Simulation summary

PtLa2Ge3 in Imm2, #44, at the lattice parameters of La2PtSi3 by HISS -> density of states within about 0.2 eV of the Fermi level 0.338 states/eV per atom
TiSn2Te6 in C2/m, #12 by rVV10 -> lowest optical phonon at the zone centre (negative if imaginary) 24.64 cm⁻¹
TiPt5 in Cmmm by HSE -> calculated band gap 0.0 eV
Na3SeF in Pm-3m, #221 by PBEsol+D3 -> formation energy -1.8 eV/atom
In2LiPd in Fm-3m, #225 by HSE -> lowest optical phonon at the zone centre (negative if imaginary) 120.0 cm⁻¹
LiLuSSe in R-3m, #166 by r²SCAN -> volume 21 Å³/atom
Sb3Ga2As5 in R3m by MACE-MPA-0 (machine-learned potential) -> formation energy 0.0 eV/atom
β-gallium selenide, +1% biaxial strain parallel to (10-10) by HSE06+D3 -> calculated smallest direct gap 1.929 eV; vs expt.: unstrained GaSe (P63/mmc): smallest direct gap = 1.97 eV (powder, diffuse reflectance)